Formula	Space group	Case	measured	Theory	Remark	Result
LiNiSnO4	Imma	-	-	derived from the RPA on the spins' coupling (on r2SCAN+U's orbitals)	-	magnitude of the RPA energy difference between FM and the most stable non-FM spin configuration 11 meV per magnetic atom
Ti4CN2	Cmcm	(023) surface	-	r2SCAN meta-GGA	-	surface energy 2.08 J m-2
LiH	Fm-3m	reaction: release_H2	-	the RPA on a reaction (on r2SCAN's orbitals)	-	reaction energy for H2 release in the random phase approximation 1.93 eV per molecule
cryolite-type sodium hexafluoroindate	-	-	-	r2SCAN meta-GGA	-	E_form -2.95 eV/atom
Pb8Te	I4/mmm, tetragonal	(210) surface	-	r2SCAN meta-GGA	-	surface energy 0.27 J m-2
TmMn4Si2	Cmmm	-	-	r2SCAN meta-GGA	4f levels left out	computed bandgap 0.00 eV
pseudocubic P4Si3	P-43m, cubic	-	-	AFQMC on the volume (with the RPA's size correction)	-	AFQMC bulk modulus 83.3 GPa; equilibrium volume V0 from auxiliary-field QMC 18.57 Å^3/atom; auxiliary-field quantum Monte Carlo correction to the volume -1.0 %
PSe2Y3	Immm, orthorhombic	-	-	r2SCAN meta-GGA	-	cell volume per atom 23.6 Å^3/atom
AgLa5S8	I-4, tetragonal	-	-	HSE06 with spin-orbit coupling	-	difference between the direct and fundamental band gaps (HSE06+SOC) 0.31 eV; HSE06 band gap reduction due to spin-orbit coupling 0.01 eV
Ir7Sc4Si6	Im-3m, cubic	-	-	r2SCAN meta-GGA	-	net spin moment 0.00 Bohr magnetons per atom
Mo9O26	P2/c	-	-	r2SCAN+U	not an altermagnet	spin polarisation of the current along its most favourable direction 0.00 %; largest altermagnetic splitting between spin-up and spin-down bands 0.00 eV; average altermagnetic spin splitting 0.000 eV
Sr2TiRuO6	P4/mmm	-	-	r2SCAN meta-GGA	-	E_form -2.75 eV/atom
hexagonal cesium cadmium bromide	-	-	formation enthalpy = -743 kJ/mol (powder, 298.1 K, solution calorimetry)	r2SCAN+U	-	E_form -1.50 eV/atom
cubic diamond (carbon)	-	-	band gap = 5.45 eV (diamond, undoped)	HSE06 hybrid DFT	-	computed bandgap 5.30 eV
AlCo4	I4/m, tetragonal	-	-	r2SCAN meta-GGA	-	computed bandgap 0.00 eV
HgSTe2Zn2	Cmc2_1, orthorhombic	-	-	r2SCAN+rVV10	-	net spin moment 0.00 Bohr magnetons per atom
YMoN3	C2/c	-	-	r2SCAN meta-GGA	-	crystal density 5.06 g/cm^3; energy relative to the most stable decomposition products -63 meV/atom; cohesive energy 5.94 eV/atom
A15 Mo3Si	Pm-3n	(111) surface	-	r2SCAN meta-GGA	-	surface energy 3.05 J m-2
Ta4NbGeB2	I4/mcm	-	-	r2SCAN meta-GGA	-	net spin moment 0.00 Bohr magnetons per atom
CdCr2Se3S	Imm2	-	-	r2SCAN meta-GGA	-	crystal density 5.30 g/cm^3; energy relative to the most stable decomposition products 8 meV/atom; cohesive energy 3.53 eV/atom
Zr2PbC	P63/mmc	-	-	r2SCAN meta-GGA	-	electronic DOS at the Fermi energy normalised by its fuller-side mean 0.804; average density of states on the fuller side 0.51 per eV per atom
TaMo	Pm-3m	-	-	r2SCAN meta-GGA	-	net spin moment 0.00 Bohr magnetons per atom
Cu4Ge4Ho3	Immm, orthorhombic	-	-	r2SCAN meta-GGA	-	E_form -0.70 eV/atom
copper molybdate-III	P-1, triclinic	transition: Néel	-	r2SCAN+U fit to orders	-	mean-field Néel temperature T_N from energy mapping 56 K; θCW (fit to energies of magnetic configurations) -39 K; magnon bandwidth from energy mapping 37 meV; magnon velocity vm by energy-mapping analysis 18.6 km/s